Simulation summary

[DFT (r2SCAN)] fluorite-type CoSi2 (Fm-3m, No. 225), at 4 GPa: atomic volume = 12.3 Å3/atom [lab value: CoSi2 (Fm-3m) at ambient pressure: volume 12.87 Å³/atom (diffraction)]
[DFT (r2SCAN)] YPtGa (P-62m, No. 189): atomic volume = 19.5 Å3/atom
[DFT (r2SCAN)] La2ScFeO6 (P4/mmm, No. 123) (remark: doubtful: it includes the strain energy of another functional's geometry): formation enthalpy = -3.16 eV/atom
[MACE-MPA-0 (machine-learned potential)] Sr2FeNiO6 (P4/mmm, No. 123), +1.12% shear strain between [001] and [100]: E_strain = 0.369 meV atom⁻¹, shear component of the stress tensor = 0.881 GPa
[DFT (PBEsol)] CdBe3S3Se (P3m1, No. 156): Debye temperature from elastic constants = 419.3 K
[r2SCAN+D3(BJ)] Cu2AsCl (P-6m2): electronic density of states near the Fermi level (within about 0.4 eV) = 0.268 states/eV per atom
[DFT (r2SCAN)] HfZrN2I2, 2D slab (remark: doubtful): IP = 5.15 eV
[rev-vdW-DF2] BiRuO3 (P4mm, No. 99), at 20 GPa: electronic density of states near the Fermi level (within about 0.2 eV) = 0.568 states/eV per atom
[DFT-LDA] ordered Sc0.6Al0.4N (I4/mmm, No. 139): calculated minimum direct band gap = 0.173 eV
[DFT (PBE)] Mn6Cd2CN (P4/mmm): a = 4.017 Å, cell length c = 8.060 Å, ρ = 7.411 g/cm^3, mean nearest-neighbor separation = 2.174 Å
[DFT (PBE)] FePtNi2 (Pmm2, No. 25), -3% biaxial strain in the (001) plane: magnetic moment = 1.17 μB/atom
[PET-OMat-S (machine-learned potential)] MnFeGa2 (P4/mmm, No. 123): GH = 48.14 GPa, Young's modulus (Voigt–Reuss–Hill average) = 124.2 GPa, stiffness matrix element C11 = 202.0 GPa, stiffness matrix element C12 = 24.52 GPa, stiffness matrix element C13 = 77.12 GPa, stiffness matrix element C33 = 129.2 GPa
[DFT-LDA] ZnSnO2 (Imma, No. 74), at 6 GPa: calculated bandgap energy = 1.09 eV
[DFT (PBE)] ordered Cd0.75Zn0.25Se (P-43m, No. 215): ρ = 5.287 g/cm^3, mean nearest-neighbor separation = 2.574 Å, a = 6.088 Å, mean distance d_avg of the 4 nearest atoms from the Se site = 2.638 Å
[DFT-LDA] ordered Ge0.4Si0.6 (R3m, No. 160): effective mass of electrons = 0.29 m₀
[SevenNet-0+D3(BJ) (machine-learned potential)] Lu2GaAlO6 (Cm): formation enthalpy = -3.02 eV/atom
[RPBE+D3] Zn2Cd3Sn3O8 (P4mm, No. 99): electronic density of states near the Fermi level (within about 0.4 eV) = 0.166 states/eV per atom
[EAM (force field)] FePt2Cu (Pmmm, No. 47), +2% uniaxial strain along [010]: atomic volume = 12.9 Å3/atom
[DFT (r2SCAN)] SbNb2VO10 (Pm, No. 6): a = 3.820 Å, b = 3.756 Å, cell length c = 12.84 Å, ρ = 4.679 g/cm^3, mean nearest-neighbor separation = 1.861 Å, lattice angle β of the conventional cell = 92.86 °
[DFT (PBE)] alpha-Si3N4, -1.2% uniaxial strain along [0001]: calculated bandgap energy = 4.51 eV [lab value: unstrained Si3N4 (P31c): optical gap 5.6 eV (powder, diffuse reflectance edge)]
[revPBE] Ga2AlP3 (Cmc21), +2.4% biaxial strain in the (100) plane: hole effective mass mh* harmonically averaged over directions = 0.313 m₀
[DFT (r2SCAN)] Ti4Mo4C5 (Cm), +1% biaxial strain in the (010) plane: atomic volume = 12.2 Å3/atom
[HSE06@PBE] OsSnTe (Pmn2_1, No. 31): calculated minimum direct band gap = 1.243 eV
[optB88-vdW] rhombohedral MoS2, at 2 GPa: atomic volume = 17.6 Å3/atom [lab value: MoS2 (R3m) at ambient pressure: volume 17.73 Å³/atom (diffraction)]
[MACE-MPA-0 (machine-learned potential)] In2Al3NP4 (Cm, No. 8): atomic volume = 20.1 Å3/atom
[DFT-LDA] beta-quartz SiO2: calculated bandgap energy = 5.47 eV [lab value: SiO2 (quartz, P3121): band gap 9.0 eV (approximate)]
[EAM (force field)] CoPtPdNi (Pm), +1% biaxial strain in the (001) plane: E_strain = 1.020 meV atom⁻¹, average in-plane stress (σxx + σyy)/2 (tensile > 0) = 1.250 GPa
[GW (G₀W₀@PBE)] Al2B2N3P (P3m1): calculated bandgap energy = 1.82 eV
[DFT-LDA] AlBNP (P3m1, No. 156): electronic density of states near the Fermi level (within about 0.2 eV) = 0.133 states/eV per atom
[PBE+U] Ba3CdCrO6 (R-3c, No. 167): formation enthalpy = -2.51 eV/atom
[DFT (PBEsol)] Ag2S (Pn-3m, No. 224): ρ = 5.426 g/cm^3, mean nearest-neighbor separation = 2.309 Å, a = 5.333 Å, mean distance d_avg of the 4 nearest atoms from the S site = 2.309 Å [lab value: Ag2S (α, monoclinic, P21/c): density 7.234 g/cm³ (pycnometric)]
[mBJ] LaBiGa2O6 (P4/mmm, No. 123), at 12 GPa (remark: doubtful): hole effective mass mh* harmonically averaged over directions = 1.367 m₀